Simulation summary

FeH₂O₂, ultrathin sheet | WC | softest optical mode frequency at q = 0 (negative if unstable) 242.5 cm-1
Cr₂ReWZr₂ in C2/m, No. 12 | r2SCAN meta-GGA | E_form -0.09 eV/atom
fcc Ir in Fm-3m | DFT-LDA | atomic volume 14.0 Å³/atom; vs measured: volume 14.15 Å³/atom (diffraction)
Al₂LuO₆Y in P3̄m1, No. 164 | AM05 | electron effective mass 0.38 m₀
AsFeOsSb₃ in Pm, No. 6, +3% uniaxial deformation along [010] | r2SCAN meta-GGA | density of states within about 0.2 eV of the Fermi energy 0.199 states/eV per atom
BaHfO₇V₂ in Imma, No. 74 | PET-OMat-S (machine-learned potential) (remark: without LO-TO splitting) | highest optical phonon frequency at Γ 955 cm-1
AsLi₂Na in Fm3̄m, No. 225 | GGA-PBEsol | electron effective mass 0.29 m₀
MoSe₃TaTe in P3m1, No. 156 | GGA-PBEsol | density of states within about 0.2 eV of the Fermi energy 0.590 states/eV per atom
Ti2TaVO8 in Pmm2 | PET-OMat-S (machine-learned potential) | atomic volume 18.1 Å³/atom
Ag₅Sn₂Zr in Pmm2, No. 25, +2% (100) biaxial strain, out-of-plane dimension fixed | GGA-PBEsol | density of states within about 0.2 eV of the Fermi energy 0.456 states/eV per atom | strain energy Es 10.01 meV atom⁻¹ | ⟨σ∥⟩ (tension positive) 4.014 GPa
CMn₆SeZn₂ in P4/mmm, No. 123 | MACE-MPA-0 (machine-learned potential) | bulk modulus B 96 GPa
O₂Ti in Pnma, No. 62, strained +2.25% in shear between [100] and [010] | PBEsol+U | harmonic mean of the directional hole effective masses 3.024 m₀; vs measured: unstrained O2Ti (anatase, I41/amd): hole mass 0.8 m_e (298 K)
ordered ZrNCl₀.₅Br₀.₅, ultrathin sheet | GGA-PBE | average in-plane Young's modulus of the sheet 123.1 N/m
AsBiRb₆ in P4/mmm, No. 123, pressurized to 6 GPa | GGA-PBEsol | electron effective mass 0.14 m₀
Ge₂SnV in P4̄m2, No. 115, at the lattice parameters of SnSiGe₂ | LAK | density of states within about 0.2 eV of the Fermi energy 0.473 states/eV per atom | mean Fermi speed 2.683 10⁵ m/s | spin polarization near the Fermi level 84.34 % | largest single-site spin moment (m_max) 1.338 μB
HSi₃, ultrathin sheet, isotropic in-plane strain of -2% | r2SCAN meta-GGA | calculated energy gap 1.04 eV